Computed values

HSE predicts that CdMg3Se4 (space group Cmmm) has a volume per atom of 21 Å^3/atom.
r²SCAN predicts that Al4Ge3Mn4Si (space group I4mm) has a formation energy from the elements of -0.2 eV atom⁻¹.
HSE gives AgAu (space group P4/nmm) an electronic density of states near the Fermi level (within about 0.2 eV) of 0.249 states/eV per atom.
GGA-PBEsol gives Al2Ca2MgSe6 (space group P1) a volume per atom of 29 Å^3/atom.
TASK predicts that CsGaSe2 (space group C2) (remark: doubtful) has a reciprocal of the direction-averaged inverse hole effective mass of 1.859 m0.
PET-MAD-S 1.6+D3(BJ) (machine-learned potential) gives NaAgS (space group Cmme) (remark: doubtful: it relaxed to a cell whose proportions differ from the given one's by over 8%; without LO-TO splitting) a highest Γ-point phonon frequency of 334 cm-1.
HSE predicts that Ag2CoSn (space group P6_3/mmc) (on the lattice of Mg2CoSn) (remark: doubtful: the run may have ended in a false, metastable or unconverged electronic or spin state) has a magnetic moment of 0.5 μB per atom.
HSE06+D3(BJ) gives 4H-tin disulfide (space group P6_3mc) (+1% biaxial strain in the (0001) plane) a calculated energy gap of 2.1 eV. Experiment gives unstrained SnS2 (4-layer polytype, P63mc) a band gap of 2.22 eV (optical absorption).
r2SCAN+D3(BJ) gives silver zinc phosphate (space group I-4) an average electron effective mass of 0.44 m0.
GGA-PBEsol predicts that As2BiLu3 (space group P-3m1) has a volume per atom of 24 Å^3/atom.
PET-OMat-S (machine-learned potential) gives Zr3In2Ga (space group P4/mmm) a lowest Γ-point phonon frequency excluding acoustic modes (imaginary reported as negative) of 70.12 cm-1.
rSCAN gives Al3NiRu2 (space group P-3m1) (+3% biaxial strain in the (0001) plane) an electronic density of states near the Fermi level (within about 0.2 eV) of 0.231 states/eV per atom.
SOGGA gives MoPd4W (space group P4/mmm) an electronic density of states near the Fermi level (within about 0.2 eV) of 0.743 states/eV per atom.
HSE predicts that SbAl3BAs5 (space group R3m) has a calculated energy gap of 0.0 eV.
optB86b-vdW gives B8 beryllium sulfide an E − EWZ of 487.1 meV per atom.
HSE gives BaYTe2 (space group P4/mmm) a calculated energy gap of 0.0 eV.
r²SCAN predicts that AgAuFr2S2 (space group C2/m) has a mass per unit volume of 6.328 g/cm³, a mean NN distance of 2.773 Å, an average distance from Ag to its 2 nearest neighbors of 2.366 Å and an average distance from Au to its 2 nearest neighbors of 2.326 Å.
HSE predicts that HfNNb2 (space group P4/nmm) has an electronic density of states near the Fermi level (within about 0.2 eV) of 0.517 states/eV per atom.
PET-OMAD-S (machine-learned potential) predicts that CN3TiW3 (space group P-6m2) has a volume per atom of 10 Å^3/atom.
EV93 predicts that Cd3PbSSe2Te (space group Cm) has a mean high-frequency relative permittivity of 6.955 and a polarization-averaged long-wavelength refractive index of 2.637.
DFT-LDA gives CSn3 (space group P-3m1) an electronic density of states near the Fermi level (within about 0.2 eV) of 0.422 states/eV per atom.
GGA-PBEsol gives A15 Cr3Ge a formation energy from the elements of -0.2 eV atom⁻¹.
GGA-PBEsol gives Ga2GeRb2Si (space group Amm2) a volume per atom of 29 Å^3/atom.
PET-OMAD-S (machine-learned potential) predicts that In2S2Te (space group I41md) has a volume per atom of 31 Å^3/atom.
r2SCAN+rVV10 predicts that AuCu2NiSn8 (space group I4/mmm) has a calculated energy gap of 0.0 eV.
GGA-PBEsol predicts that Al5InN6 (space group R3) has a calculated energy gap of 2.9 eV.
GGA-PBEsol predicts that SrPd2P2 (space group P4/mmm) has a lowest Γ-point phonon frequency excluding acoustic modes (imaginary reported as negative) of 104.3 cm-1, a phonon-limited basal-plane resistivity at room temperature of 25.59 μΩ cm, a ρph(300 K) along c of 29.80 μΩ cm, an electron-phonon coupling strength λ of 0.787 and an electronic MFP λe (T = 300 K) of 10.16 nm. Measurements on SrPd2P2 (I4/mmm) find an electron–phonon coupling constant of 0.42 (single crystal, by McMillan's formula).
AM05 predicts that GePb (space group C2/m) (at 2 GPa) has a volume per atom of 30 Å^3/atom.
GGA-PBEsol gives Cu2LaZn3 (space group P6/mmm) an electronic density of states near the Fermi level (within about 0.2 eV) of 0.488 states/eV per atom, a G_VRH of 46.37 GPa, an isotropic Young's modulus in the Voigt–Reuss–Hill (VRH) scheme of 120.0 GPa, an elastic stiffness c11 of 150.5 GPa, an elastic stiffness c12 of 66.33 GPa and an elastic stiffness c13 of 67.86 GPa.
MACE-MPA-0 (machine-learned potential) predicts that Hf2N3Na (space group P-3m1) has a volume per atom of 13 Å^3/atom.
PET-OMat-S (machine-learned potential) predicts that Al2PdZr (space group Cmcm) has a G_VRH of 59.28 GPa, an isotropic Young's modulus in the Voigt–Reuss–Hill (VRH) scheme of 153.4 GPa, a ν_VRH of 0.294, a longitudinal sound velocity vl (polycrystalline) of 5.804 km s⁻¹, an isotropic aggregate VS of 3.134 km s⁻¹ and a θD from the mean sound velocity of 402.6 K.
PET-OMAD-S (machine-learned potential) predicts that germanium dioxide (space group I4_1/amd) (remark: without LO-TO splitting) has a highest Γ-point phonon frequency of 790 cm-1. Experiment gives GeO2 (rutile-type, P42/mnm) a highest zone-centre phonon of 873 cm⁻¹ (300 K, micro-Raman spectroscopy).